DFT results

[PET-OMat-S (machine-learned potential)] InScSTe2, sheet, -1% biaxial strain in its plane (remark: without LO-TO splitting): maximum zone-center phonon frequency (no LO-TO splitting) = 274 cm-1
[bond-order (force field)] Cd2SeTe in R3m, +2% biaxial strain in (0001), no Poisson relaxation (remark: without LO-TO splitting): maximum zone-center phonon frequency (no LO-TO splitting) = 205 cm-1
[SevenNet-l3i5 (machine-learned potential)] AlInPSb in P-4m2, -3% uniaxial deformation along [100] (remark: without LO-TO splitting): maximum zone-center phonon frequency (no LO-TO splitting) = 355 cm-1
[MACE-MPA-0 (machine-learned potential)] L12 Fe3Pt in Pm-3m, at 6 GPa (remark: without LO-TO splitting): maximum zone-center phonon frequency (no LO-TO splitting) = 227 cm-1
[EAM (force field)] Cr3Si-type AlMo3 (remark: without LO-TO splitting): maximum zone-center phonon frequency (no LO-TO splitting) = 324 cm-1
[DFT (LDA)] B1 LiCl, +2% biaxial strain in (110), no Poisson relaxation (remark: without LO-TO splitting): maximum zone-center phonon frequency (no LO-TO splitting) = 210 cm-1; vs experiment: LiCl (Fm-3m): highest zone-centre phonon 201 cm⁻¹ (film, far-infrared transmission)
[SevenNet-l3i5 (machine-learned potential)] ZnSiO3 in R32 (remark: without LO-TO splitting): maximum zone-center phonon frequency (no LO-TO splitting) = 772 cm-1
[DFT (LDA)] delta-HfH2 (remark: without LO-TO splitting): maximum zone-center phonon frequency (no LO-TO splitting) = 1310 cm-1